Calculated properties

Within rev-vdW-DF2, CuGe2Zn3O6 in P4mm (external pressure of 3 GPa) is found to have a volume of 13 Å³/atom.
Within GGA-PBEsol, Mg2LaNi9 in R-3m (under biaxial strain of +1% in the (0001) plane) is found to have a volume of 13 Å³/atom.
LiDyPd4 in F-43m (under biaxial strain of -1.5% in the (001) plane) was studied in PET-OMat-S (machine-learned potential), where its volume equals 18 Å³/atom.
Within r²SCAN, Zn3Sb2 in Pn-3m (external pressure of 4 GPa) is found to have a volume of 23 Å³/atom.
Within r²SCAN, AgBi3 in Cmmm is found to have a volume of 29 Å³/atom.
Within GGA-PBEsol, RuFeS4 in P2/m is found to have a volume of 14 Å³/atom.
Within GFN1-xTB (tight binding), TiSi4C5 in R3m (external pressure of 6 GPa) is found to have a volume of 11 Å³/atom.
Within MACE-MPA-0 (machine-learned potential), Pb2HfZrO6 in P4/mmm is found to have a volume of 15 Å³/atom.
In2AlSb3 in P3m1 (under uniaxial strain of +1% in the [11-20] direction) was studied in PET-MAD-S 1.6 (machine-learned potential), where its volume equals 33 Å³/atom.
RuNiAl2 in P4/mmm (under biaxial strain of -1% in the (110) plane) was studied in RPBE, where its volume equals 13 Å³/atom.
Within GGA-PBEsol, ordered In0.5GaAl0.5O3 in Cm (under biaxial strain of -0.75% in the (010) plane) is found to have a volume of 11 Å³/atom.
YAlS3 in R-3c (external pressure of 2.5 GPa) was studied in PET-OMat-S (machine-learned potential), where its volume equals 19 Å³/atom.
NaSr2LaTi4O12 in P-42m (under biaxial strain of -1.6% in the (001) plane) was studied in revPBE+U, where its volume equals 12 Å³/atom.
Within GGA-PBEsol, In5Cl9 in R-3c (at 3 GPa) is found to have a volume of 24 Å³/atom. Measurements on In5Cl9 (R-3c) at ambient pressure find a volume of 28.01 Å³/atom (diffraction).
Within GGA-PBEsol, ordered In0.5Ga0.5Sb in P3m1 is found to have a volume of 32 Å³/atom.
Within PET-OMAD-S (machine-learned potential), AuTe2I in Pmma is found to have a volume of 30 Å³/atom. Experiment gives it a volume of 30.24 Å³/atom (diffraction).